Calculated properties

rhombohedral Al$_{3}$B$_{4}$N$_{7}$ [R3m, no. 160], +0.5% [11$\bar{2}$0] uniaxial strain by LAK → theoretical minimum direct band gap 5.098 eV
N [P63/mmc], at 0.5 GPa by r2SCAN+D3(BJ) → photon energy at which the absorption coefficient reaches 10 μm⁻¹ 8.061 eV, power reflection coefficient at 589 nm 3.241 %, refractive index n (λ = 589 nm) 1.439, k at 589 nm 0.000, refractive index n (λ = 193 nm) 1.585, k at 193 nm 0.000; vs experiment: N2 (solid) at ambient pressure: refractive index 1.22 (at 488 nm, 60 K)
Ag5Pd5Sn2 [Pmmm], Pmmm order with 67% unlike pairs by WC → DOS within ~0.4 eV of E$_{F}$ 0.326 states/eV per atom
rhombohedral C$_{2}$N$_{2}$TaTi$_{3}$ [R$\bar{3}$m, no. 166] by r2SCAN meta-GGA → formation enthalpy -1.45 eV atom⁻¹
tetragonal Al$_{4}$CeGa$_{2}$Ir [P4/mmm, no. 123] by DFT (PBEsol) (remark: without LO-TO splitting) → highest optical phonon frequency at Γ 356 cm⁻¹
BaIrPtSe6 [P312] by optB88-vdW → DOS within ~0.2 eV of E$_{F}$ 0.866 states/eV per atom
tetragonal Au$_{3}$In [I4/mmm, no. 139] by r2SCAN meta-GGA → cell volume per atom 18.4 Å³ per atom; vs experiment: Au3In (Pmmn): volume 17.98 Å³/atom (diffraction)
triclinic C$_{7}$H$_{16}$F$_{3}$NO$_{3}$S [P$\bar{1}$, no. 2], pressure: 2 GPa by HSE06+D3 → electron band mass 1.09 m₀
monoclinic C$_{4}$H$_{8}$N$_{2}$O$_{3}$ [P2$_{1}$, no. 4], pressure: 3 GPa by HSE06+BSE → binding energy E$_{bind}$ of the lowest momentum-direct exciton 2.667 eV, energy of the lowest optically active exciton 5.258 eV, real part of the complex refractive index at 589 nm with excitonic effects 1.761
Ti3NbSi2 [Cmcm] by OFR2 → theoretical band gap 0.00 eV
rhombohedral Mn$_{3}$O$_{7}$P [R3m, no. 160] by DFT (PBEsol) → cell volume per atom 11.5 Å³ per atom
tetragonal BrCs$_{2}$F$_{6}$Fe [I4/mmm, no. 139], FM by N12-SX → magnetic moment per atom 0.50 μB/atom
Pb2Sn2Se3Te [Amm2] by HISS+SOC → theoretical minimum direct band gap 0.660 eV
tetragonal Ni$_{4}$Ta$_{3}$ [I4/mmm, no. 139] by MACE-MPA-0 (machine-learned potential) → formation enthalpy -0.26 eV atom⁻¹
RhGe [Pnma], +2.25% shear strain between [010] and [001] by DFT (PBEsol) → DOS within ~0.2 eV of E$_{F}$ 0.451 states/eV per atom, strain energy per atom 1.937 meV per atom, shear stress 1.850 GPa
monoclinic MoNbSe$_{6}$W [Cm, no. 8], pressure: 1 GPa by rev-vdW-DF2 → DOS within ~0.2 eV of E$_{F}$ 0.414 states/eV per atom
tetragonal Mo$_{5}$NbTi$_{2}$ [P4/mmm, no. 123] by r2SCAN meta-GGA → DOS within ~0.4 eV of E$_{F}$ 0.964 states/eV per atom, configurational energy (I4/mmm ordering taken as zero) -2.356 meV per atom
rhombohedral CoNi$_{3}$O$_{8}$Sr [R$\bar{3}$m, no. 166] by DFT (PBEsol) → transverse sound velocity v$_{t}$ of the polycrystalline aggregate 2.966 km s⁻¹, Debye temperature from elastic constants 430.2 K
tetragonal AgAlSiTe$_{4}$ [I$\bar{4}$, no. 82], +1.6% [001] uniaxial strain by r2SCAN meta-GGA → electron band mass 0.50 m₀
orthorhombic Ag$_{2}$CdSSe$_{3}$Sn [Aem2, no. 39] by DFT (PBEsol) → cell volume per atom 26.4 Å³ per atom
BeHgZn2S4 [R3m] by HSE06 hybrid DFT → electron band mass 0.22 m₀
NiTi [P31m], -1% uniaxial strain along [0001] by DFT (PBEsol) → magnetic moment per atom 0.00 μB/atom
monoclinic Co$_{3}$Fe$_{5}$NiPd [Cm, no. 8], +1.5% [010] uniaxial strain by EAM (force field) → strain energy per atom 1.336 meV per atom, σ (uniaxial, tension positive) 2.448 GPa
orthorhombic Cr$_{3}$Fe [Cmcm, no. 63] by MVS (remark: doubtful: the cells may be in different spin or electronic states, so their differences needn't come from the stated change) → DOS within ~0.2 eV of E$_{F}$ 0.987 states/eV per atom
Gd2S3-type yttrium(III) oxide by HSE12 → theoretical band gap 4.80 eV; vs experiment: Y2O3 (cubic, Ia-3): band gap 5.6 eV
monoclinic CH$_{3}$Br [P2$_{1}$/c, no. 14] by rVV10 (remark: doubtful) → reciprocal of the direction-averaged inverse hole effective mass 2.976 m₀
tetragonal Fe$_{2}$O$_{3}$Pr$_{2}$Se$_{2}$ [I4/mmm, no. 139], under biaxial strain of +1.5% in the (001) plane by r2SCAN meta-GGA → cell volume per atom 17.0 Å³ per atom
Be2NiPdO6 [R3] by HSE06 hybrid DFT → density ρ 4.971 g/cm^3, average nearest-neighbor distance ⟨d$_{NN}$⟩ 1.655 Å, unit-cell parameter a 4.747 Å, cell length c 14.33 Å, average Be-site bond length (6 nearest neighbors) 2.156 Å
tetragonal Ac$_{2}$O$_{4}$Zn [I4/mmm, no. 139], under biaxial strain of -1% in the (001) plane by r2SCAN meta-GGA → theoretical minimum direct band gap 3.398 eV
hexagonal Au$_{2}$Mg [P6$_{3}$/mmc, no. 194] by sX-LDA → DOS within ~0.2 eV of E$_{F}$ 0.265 states/eV per atom
tetragonal CdTe$_{2}$Zn [P$\bar{4}$m2, no. 115], uniaxial [110] strain of +3%, laterally clamped by HSE06+BSE → median of the optical transition energies 3.813 eV
monoclinic Ga$_{4}$S$_{4}$SeTe [C2/m, no. 12], pressure: 3 GPa by DFT (PBEsol) → cell volume per atom 18.3 Å³ per atom